{"formula": "ZrSc2MgO6", "sg": "R3, #146", "xc": "r²SCAN", "remark": "doubtful", "orientationally averaged effective hole mass (harmonic average) [m₀]": 2.919}
{"formula": "Ir3Ba2O8", "sg": "C2/m, #12", "case": "(001) in-plane biaxial strain of +2.4%", "xc": "GGA-PBEsol", "strain energy per atom [meV per atom]": 7.841, "mean in-plane normal stress in the tension-positive convention [GPa]": 3.653}
{"formula": "Ag2CO3", "sg": "P21/m", "xc": "G0W0+BSE", "exciton binding energy (lowest direct state) [eV]": 0.571, "n at 589 nm including e–h interaction": 1.987}
{"formula": "hexagonal lanthanum oxide", "case": "biaxially strained by +2% in the (11-20) plane, cell otherwise fixed", "xc": "GGA-PBEsol", "remark": "without LO-TO splitting", "highest Γ-point phonon frequency [cm-1]": 424, "experiment": "unstrained La2O3 (P-3m1): highest zone-centre phonon 408 cm⁻¹ (single crystal, Raman spectroscopy)"}